Crystal & Symmetry & System & Theory & Remark & Result & experiment \\
\hline
Cs2TeOF4 & Cmcm & neutral Cs vacancy (12-fold site), 32-atom cell & DFT-HSE06 & - & calculated maximum gap around the Fermi energy 4.910 eV; calculated energy gap between occupied and unoccupied states 1.541 eV; M$_{tot}$ per cell 1 Bohr magnetons; largest local magnetic moment (spin contribution) 0.126 Bohr magnetons & - \\
TaNb$_{3}$Ni$_{8}$Cu$_{4}$ & Fmm2 & - & DFT-r2SCAN & - & ΔE$_{f}$ -0.18 eV per atom & - \\
Pd$_{5}$Cu$_{4}$ (110) & I4/mmm & t$_{film}$ = 5.7 Å & DFT-PBEsol & - & electronic DOS in a window of about ±0.2 eV centered on the Fermi energy 0.915 states/eV per atom & - \\
ScPdAu$_{4}$ (010) & C2/m & t$_{film}$ = 8.6 Å & DFT-HSE06 & - & calculated band gap 0.00 eV & - \\
LaCoN$_{3}$ & C2/m & Fe replacing Co, Fe doping level: 25% & WC & - & M$_{tot}$ per cell 1 Bohr magnetons; largest local magnetic moment (spin contribution) 0.914 Bohr magnetons & - \\
MgCdO$_{2}$ (010) & Pmmn & t$_{film}$ = 4.5 Å & DFT-PBEsol & - & ionization energy 5.09 eV & - \\
Pd$_{2}$NiGe$_{4}$ & C2/m & - & HSE12s & - & calculated band gap 0.00 eV & - \\
YbRh$_{2}$Si$_{2}$ & I4/mmm & neutral missing Rh atom, 25-atom host supercell & DFT-HSE06 & doubtful & electronic DOS in a window of about ±0.4 eV centered on the Fermi energy 0.353 states/eV per atom & - \\
Ni$_{2}$Cu$_{3}$Ag$_{3}$Al$_{2}$ & Pm & - & EAM (force field) & - & compression modulus 113 GPa & - \\
CrCo$_{2}$ (010) & Cmcm & t$_{film}$ = 12.8 Å & WC & doubtful & electronic DOS in a window of about ±0.2 eV centered on the Fermi energy 1.218 states/eV per atom; electron spin polarization in an energy window around E$_{F}$ -11.39 %; largest local magnetic moment (spin contribution) 1.113 Bohr magnetons & - \\
AgCuAl3 & I4mm & neutral Cu-on-Ag antisite, 45-atom cell & SCAN & doubtful & electronic DOS in a window of about ±0.4 eV centered on the Fermi energy 0.313 states/eV per atom & - \\
La$_{8}$Zn (110) & I4/mmm & t$_{film}$ = 22.6 Å & DFT-PBEsol & - & electron work function 2.96 eV & - \\
TlCdSb & - & slab model of the (010) surface, approximately 10 Å thick, with Hg on the outermost Tl sites & DFT-HSE06 & - & calculated band gap 0.00 eV & - \\
Zn2Ge2TeSe & Pm & - & DFT-HSE06 & - & calculated band gap 0.00 eV & - \\
mcbirneyite (Cu$_{3}$V$_{2}$O$_{8}$) & - & Bi replacing Cu (4-fold site), 1/6 substitution & r²SCAN+rVV10 & - & M$_{tot}$ per cell 4 Bohr magnetons; largest local magnetic moment (spin contribution) 0.636 Bohr magnetons & - \\
DyCuAs2 & P4/nmm & - & SevenNet-l3i5 (machine-learned potential) & - & atomic volume 18.8 Å³ per atom & volume = 18.57 Å³/atom (295 K, diffraction) \\
Zn7Se6Te & Imm2 & neutral Cu interstitial, 28-atom cell, from the pure elements & DFT-HSE06 & doubtful: it includes the strain energy of another functional's geometry & defect formation energy 2.64 eV & - \\
Hf$_{2}$TiGe$_{2}$ & P4/mbm & neutral interstitial N, 30-atom host supercell & DFT-r2SCAN & - & largest displacement magnitude among host-lattice atoms 0.095 Å & - \\
Al$_{4}$TiGeO$_{10}$ & Amm2 & Si replacing Al (site 2 of 2), Si doping level: 8.33% & DFT-r2SCAN & - & calculated maximum gap around the Fermi energy 3.600 eV; calculated energy gap between occupied and unoccupied states 0.107 eV & - \\
ZrNbGe2Sb2 & P4mm & neutral C interstitial, 24-atom cell & LAK & - & electronic DOS in a window of about ±0.4 eV centered on the Fermi energy 0.299 states/eV per atom & - \\
HfZr5In4 & P4/mmm & (110) surface, 4.4 Å film & DFT-r2SCAN & - & mean NN distance 3.074 Å; geometric slab thickness excluding atomic radii 2.324 Å; minimum nearest-neighbour distance 2.923 Å & - \\
Zr$_{3}$Pt$_{4}$Si$_{4}$ & Immm & - & DFT (LDA) & doubtful: it includes the strain energy of another functional's geometry & ΔE$_{f}$ -1.09 eV per atom & - \\
RaN$_{2}$ & C2/c & - & DFT-PBEsol & - & atomic volume 19.4 Å³ per atom & - \\
Y$_{6}$CoCu$_{5}$ & Immm & - & DFT-HSE06 & - & calculated band gap 0.00 eV & - \\
CaTiF$_{6}$ & - & slab model of the (001) surface, approximately 8 Å thick, with Cl on the outermost F sites & HSE12s & - & calculated minimum direct band gap 5.025 eV & - \\
Bi$_{2}$InFeO$_{6}$ & R3 & neutral missing O atom (4-fold site), 30-atom host supercell & PBEsol+DMFT & - & largest persistent d-electron local moment in the paramagnet 4.724 Bohr magnetons; largest instantaneous d-shell magnetic moment 4.750 Bohr magnetons & - \\
ZrIrAs & P31m & Ge replacing As (next to 3 Ir and 6 Zr), 1/9 substitution & DFT (LDA) & doubtful: the average over energy may be far from the value at the Fermi level itself, and can even change the other way & electronic DOS in a window of about ±0.4 eV centered on the Fermi energy 0.625 states/eV per atom & - \\
Co$_{2}$Ni$_{3}$Cu (0001) & P$\bar{3}$m1 & t$_{film}$ = 6.1 Å & DFT-PBEsol & - & specific surface energy 2.09 J m-2 & - \\
KInS (001) & Cmcm & t$_{film}$ = 12.0 Å & r²SCAN+rVV10 & - & specific surface energy 0.31 J m-2 & - \\
Hf$_{3}$NbAl$_{2}$ & P$\bar{3}$m1 & - & r²SCAN+SOC & - & electronic DOS in a window of about ±0.4 eV centered on the Fermi energy 0.754 states/eV per atom & - \\
Hf$_{2}$Si (100) & I4/mcm & t$_{film}$ = 13.0 Å & r²SCAN+SOC & - & electronic DOS in a window of about ±0.2 eV centered on the Fermi energy 0.559 states/eV per atom & - \\
HfTiSnS6 & P3m1 & neutral point defect V_S (site 1 of 6), 36-atom supercell, referenced to the pure elements & r²SCAN+D3(BJ)-ATM & - & defect formation energy 2.39 eV & - \\